Simulation summary

1. β-Mn-type Al₂Mo₃C, uniaxially strained by +0.8% along [111]: PET-MAD-S 1.6 (machine-learned potential) energy relative to the unstrained cell 0.841 meV/atom, uniaxial stress, positive in tension 2.568 GPa
2. trigonal Zr₃NbSe₆Te₂ (P3m1), fixed NbMo₃Se₆Te₂ cell: rev-vdW-DF2 density of states within about 0.4 eV of the Fermi level 0.770 states/eV per atom
3. tetragonal Hf₂SiGeO₈ (I4̄m2): SCAN+rVV10 electron effective mass 0.57 m_e
4. triclinic SnCdGePAs (P1): r2SCAN+rVV10 formation energy -0.06 eV/atom
5. cubic FeCaSrRaO₆ (F4̄3m): DFT (PBEsol) density of states within about 0.2 eV of the Fermi level 0.459 states/eV per atom, spin polarisation near the Fermi level -82.60 %, shear modulus (Hill average) 43.14 GPa, Young's modulus (Hill average) 115.6 GPa, elastic constant C11 227.7 GPa, elastic constant C12 65.89 GPa
6. monoclinic AgPd₂Ca₂ (C2/c): hybrid DFT (HSE06) density of states within about 0.2 eV of the Fermi level 0.277 states/eV per atom
7. tetragonal SnGe₂SiSe₈ (P4̄), (100)-plane biaxial strain: +1%, cell clamped out of plane: HSE12 computed smallest direct gap 3.031 eV
8. trigonal Ni₃Pd₃Co₄ (P3m1), uniaxially strained by -1% along [112̄0]: DFT (PBEsol) magnetic moment 0.98 μB/atom
9. O3-NaCoO2 (R-3m), -1% uniaxial strain along [1-100]: WC (remark: doubtful) electron effective mass 1.06 m_e
10. monoclinic TiHfTe₄ (P2/c): r2SCAN+D3(BJ) shortest distance from Ti to another atom 2.773 Å
11. triclinic BiSn₄Cu₂Ni₆Sb (P1): PET-OMat-S (machine-learned potential) shear modulus (Hill average) 34.95 GPa, Young's modulus (Hill average) 93.82 GPa, Poisson's ratio (Hill average) 0.342, longitudinal speed of sound in a polycrystal 4.073 km/s, transverse speed of sound in a polycrystal 1.996 km/s, elastic Debye temperature 257.7 K
12. trigonal Cd₂Pb₂SSe₃ (P3m1): DFT (PBEsol) formation energy -0.40 eV/atom
13. tetragonal SnZn₃Se₂Te₂ (P4/mmm): PET-OMAD-S (machine-learned potential) (remark: without LO-TO splitting) highest zone-center phonon 175 cm-1
14. AlSBr (C2/m): DFT-LDA (remark: doubtful: it includes the strain energy of another functional's geometry) energy relative to the P21/m structure -11.00 meV/atom
15. Ba2Pt2Pd2P3 (I-4m2): DFT (PBEsol) volume 19.7 Å³/atom
16. UPtSn (P-62m): DFT (PBEsol) volume 21.3 Å³/atom [observed: UPtSn (F-43m): volume = 24.14 Å³/atom (diffraction)]
17. rhombohedral CB₄Cl₆O (R3m), shear strain of +3% between the [0001] and [112̄0] directions: r2SCAN+D3(BJ) energy relative to the unstrained cell 0.232 meV/atom, shear stress 0.114 GPa
18. hexagonal BaHSeI (P6₃mc), fixed BaHSI cell: MS-B86bl computed smallest direct gap 4.022 eV
19. monoclinic MoP₂ (C2/m): hybrid DFT (HSE06) formation energy -0.58 eV/atom
20. monoclinic CdSnPbSe₃ (P2₁/m): DFT (PBEsol) formation energy -0.43 eV/atom
21. orthorhombic CoBa₄ (Fdd2): DFT-LDA density of states within about 0.2 eV of the Fermi level 0.892 states/eV per atom
22. BaVO3 (Pm-3m), -3% uniaxial strain along [111]: DFT-LDA computed band gap 0.00 eV
23. YScAl2N4 (I-4m2): DFT (r2SCAN) (remark: doubtful) electron effective mass 0.43 m_e
24. monoclinic C₇H₁₃ClN₂O₅ (P2₁/c), shear strain of +1.2% between the [001] and [010] directions: HSE06+D3(BJ) (remark: doubtful: the cell isn't fully relaxed) computed smallest direct gap 6.365 eV, shear stress 0.039 GPa
25. monoclinic Co₂Lu₂Y₂Mg₃ (C2/m), ordered C2/m structure with 42% unlike-atom pairs: DFT (r2SCAN) formation energy -0.10 eV/atom
26. InAl4P4Sb (R3m), +1% biaxial strain in the (0001) plane: DFT (PBEsol) computed band gap 0.27 eV
27. Ir3Ni4 (Imm2): DFT (PBEsol) magnetic moment 0.03 μB/atom
28. cubic Ni₂Sc₂O₇ (Fd3̄m): PBEsol+DMFT computed band gap 1.10 eV
29. trigonal Zr₂Ti₂S₇Se (P3m1), fixed Hf₂Zr₂S₇Se cell: HSE03 onset of strong absorption (10 per μm) 1.862 eV, reflectance at 589 nm 35.74 %, refractive index at 589 nm 3.759, extinction coefficient at 589 nm 0.866, refractive index at 193 nm 1.840, extinction coefficient at 193 nm 1.785
30. La2Mo2C3 (C2/m): BEEF-vdW density of states within about 0.2 eV of the Fermi level 0.441 states/eV per atom
31. Ca3Ga4Si2 (C2/m), -2% uniaxial strain along [100]: DFT (PBEsol) density of states within about 0.2 eV of the Fermi level 0.309 states/eV per atom, energy relative to the unstrained cell 2.612 meV/atom, uniaxial stress, positive in tension -1.824 GPa
32. CSc2 (P-3m1): SevenNet-0 (machine-learned potential) volume 18.0 Å³/atom